First-principles data

According to r2SCAN, In5PAs4 (Cm) has a lattice constant a of 7.433 Å, a lattice constant b of 4.291 Å and a lattice constant c of 17.69 Å.
According to PET-OMat-S (machine-learned potential), TiSiO₄ (C2, No. 5) has a volume of 19.1 Å³/atom.
According to PET-OMat-S (machine-learned potential), PtPd₂NiSi₂Ge₂ (Pm, No. 6) has a volume of 15.2 Å³/atom.
According to r2SCAN, a two-dimensional (2D) nanosheet of Ge₂S₃Se (remark: doubtful) has an ionization energy of 6.17 eV.
Experimentally, Pd (Fm-3m) has a volume of 14.75 Å³/atom (diffraction). According to PET-OMat-S (machine-learned potential), Pd has a volume of 15.3 Å³/atom.
At the PBE level, the (010) surface of TaWMo (Fmm2, No. 42) (film thickness 11.5 Å) shows a work function of 4.66 eV.
When Al (Fm-3m) is measured, the shear modulus is 26.1 GPa, the Young's modulus is 72 GPa (fcc, 298 K), the C11 is 106.75 GPa (single crystal, 298 K), the C12 is 61.3 GPa (cubic, single crystal, 298 K), the C44 is 28.5 GPa (cubic, single crystal, 298 K) and the Poisson's ratio is 0.346 (300 K). According to PBE, Al has a shear modulus (Hill average) of 27.61 GPa, a Young's modulus (Hill average) of 74.01 GPa, an elastic constant C11 of 100.7 GPa, an elastic constant C12 of 65.40 GPa, an elastic constant C44 of 37.27 GPa and a Poisson's ratio (Hill average) of 0.340.
At the PBEsol level, PtNiSi₂ (Pmc2₁, No. 26) shows a density of states within about 0.2 eV of the Fermi level of 0.256 states/eV per atom.
According to PBEsol, the Ga_P⁰ defect in AlGa₃AsP₃ (R3m, No. 160) (supercell of 32 atoms) has a mean outward shift of the defect site's first shell of neighbours of 0.067 Å and a largest shift of a host atom of 0.150 Å.
When ZrN (Fm-3m) is measured, the work function is 3.9 eV. At the r2SCAN level, the (10-10) surface of ZrN (P6₃/mmc, No. 194) (film thickness 5.5 Å) shows a work function of 3.65 eV.
At the r2SCAN level, the (010) surface of LiCoF₄ (P2₁/c, No. 14) (film thickness 4.8 Å) (remark: not the ground state) shows a largest spin moment on one atom of 2.945 μB.
At the PET-OMAD-S (machine-learned potential) level, the (11-20) surface of MgZn₃O₄ (R-3m, No. 166) (film thickness 6.1 Å) shows a surface energy of 1.66 J/m2.
According to PBE, the P_C defect in a sheet of C (with 12.5% phosphorus) (remark: doubtful: the moment doesn't fit the electron count, so bands are partly filled on this k-mesh) has a net spin moment of the cell of 0.755 μB and a largest spin moment on one atom of 0.080 μB.
According to PBE+D3(BJ), the V_W⁰ defect (next to 5 S and 1 Se) in NbW₃S₅Se₃ (Cm, No. 8) (supercell of 24 atoms) (remark: doubtful) has a density of states within about 0.4 eV of the Fermi level of 0.440 states/eV per atom.
At the PBE level, the (010) surface of In2Al3PAs4 (Imm2) (8.2 Å film) shows an electron affinity of 4.00 eV.
According to SevenNet-l3i5+D3(BJ) (machine-learned potential), Mg₂CdHg₂S₅ (I-4m2, No. 119) has a bulk modulus of 56 GPa.